DFT results

Task: estimate the r²SCAN result for SrAgAl (Pmma).
Answer: ΔE_f -0.28 eV/atom

Q: What does r²SCAN give for Ta2MoFe6 (P-6m2)?
A: The ΔE_f is -0.02 eV/atom.

Task: estimate the r2SCAN+U result for InMoO3 (R-3).
Answer: calculated E_g (direct) 2.09 eV

Q: What does r²SCAN give for FeNi2 (Cmcm)?
A: The total magnetic moment per atom is 1.42 μB/atom.
Measurements on FeNi2 (alloy, Fm-3m) find a saturation moment per atom of 1.444 μB (2 K, SQUID).

Task: estimate the r2SCAN+rVV10 result for FeScGeSe5 (R3m) (remark: the magnetic order is undecided).
Answer: maximum atomic magnetic moment μ_max 2.77 Bohr magnetons, net magnetization 0.00 T and Fermi-level spin polarization magnitude 0.00 %

Q: What does r²SCAN give for La6Gd2O11 (Pm)?
A: The V/N is 17.1 Å³ per atom.

Q: What does r2SCAN+U give for DyV8O12 (C2/c)?
A: The density ρ is 5.32 g/cc and the formation energy with respect to competing phases is 68 meV/atom.

Q: What does r²SCAN give for Sc5Hf5Si6 (Amm2)?
A: The ΔE_f is -0.77 eV/atom.

Task: estimate the r²SCAN result for YMn2GaZr2N6 (Cm).
Answer: V/N 12.8 Å³ per atom

Q: What does PET-MAD, harmonic, on a structure that the potential relaxed and DFT didn't give for Sc3GaO4 (P-3)?
A: The frequency of the softest zone-centre optic mode with a machine-learning interatomic potential (negative when imaginary) is -26 cm^-1, the ω_max(Γ) (MLIP, no LO-TO splitting) is 691 cm^-1, the lowest phonon frequency at cell-doubling wavevectors from a machine-learning potential (negative if imaginary) is -26 cm^-1, the largest imaginary phonon frequency from a machine-learning potential (given as negative, 0 if none) is -26 cm^-1 and the highest phonon frequency from a machine-learned interatomic potential is 691 cm^-1.

Q: What does r²SCAN give for the (114) BaFe2Ge2 surface (I4/mmm)?
A: The E_vac − E_F is 2.98 eV.

Task: estimate the r2SCAN+rVV10 result for NiCoMnMo4B7N7SeS7Cl6 (P3).
Answer: density ρ 3.69 g/cc, formation energy with respect to competing phases 30 meV/atom and cohesive energy E_c 5.40 eV/atom

Task: estimate the r2SCAN+U result for LiCu4AlO8 (F-43m).
Answer: V/N 9.6 Å³ per atom

Task: estimate the r2SCAN+rVV10 result for Ge2Se3 (P-31m) (spin polarisation off).
Answer: ΔE_f -0.27 eV/atom

Task: estimate the r²SCAN result for CeThO4 (I41/amd).
Answer: shear modulus G 83 GPa and modulus of elasticity 218 GPa

Task: estimate the r2SCAN+U result for RhV2O5 (C2/c).
Answer: total magnetic moment per atom 0.38 μB/atom

Q: What does r²SCAN give for ZrRuO4 (P-1)?
A: The V/N is 11.0 Å³ per atom.

Q: What does r²SCAN give for scheelite-type ZrSiO4?
A: The bulk elastic modulus is 246 GPa.
Experimentally, ZrSiO4 (zircon, I41/amd) has a bulk modulus of 225 GPa.

Q: What does r2SCAN+U give for brownmillerite Sr2Co2O5 (Pnma)?
A: The calculated E_g (direct) is 1.43 eV.

Task: estimate the HSE06 result for Pb2ScOsO6 (R3).
Answer: calculated E_g (direct) 2.41 eV

Task: estimate the r2SCAN+rVV10 result for the (001) AgCuCdGeSe4 surface (I-4).
Answer: surface energy σ 0.56 J m-2

Q: What does r²SCAN give for Al2ZrO5 (Cmcm)?
A: The total magnetic moment per atom is 0.00 μB/atom.

Q: What does r²SCAN give for V3Mn6AlSi2 (Immm)?
A: The total magnetic moment per atom is 1.15 μB/atom.

Q: What does r²SCAN give for BaLa2Ga2As4 (R-3m)?
A: The density ρ is 5.58 g/cc, the formation energy with respect to competing phases is 128 meV/atom, the cohesive energy E_c is 4.14 eV/atom and the total DOS at the Fermi energy is 0.02 per eV per atom.

Task: estimate the r²SCAN result for MnCo2Ir (P4mm).
Answer: total magnetic moment per atom 1.02 μB/atom

Task: estimate the r²SCAN result for WSiO4 (C2/m).
Answer: density ρ 8.14 g/cc, formation energy with respect to competing phases 113 meV/atom and cohesive energy E_c 6.45 eV/atom

Task: estimate the r2SCAN+U result for NaFe4In2SbO12 (Pmna).
Answer: ΔE_f -1.77 eV/atom

Task: estimate the r2SCAN+rVV10 result for Co2FeRuS5 (I-4).
Answer: ΔE_f -0.51 eV/atom

Q: What does r²SCAN give for MgMo2N4 (P63/mmc)?
A: The total magnetic moment per atom is 0.00 μB/atom.

Task: estimate the r²SCAN result for Ca2TiReO6 (P-1).
Answer: ΔE_f -2.83 eV/atom

Task: estimate the a learned potential, on a structure that the potential relaxed and DFT didn't result for SnS3 (Pnma).
Answer: volume of the MLFF-optimized structure without DFT optimization 23.59 Å³ per atom, MLIP formation energy (MLIP-relaxed structure, no DFT relaxation) -0.310 eV/atom and machine-learned force field energy above the hull of competing phases (MLFF-optimised geometry, not optimised by DFT) 80 meV/atom

Q: What does HSE06 give for Ni2PdO4 (Cmmm)?
A: The average altermagnetic splitting ⟨ΔE⟩ from HSE06 is 0.087 eV.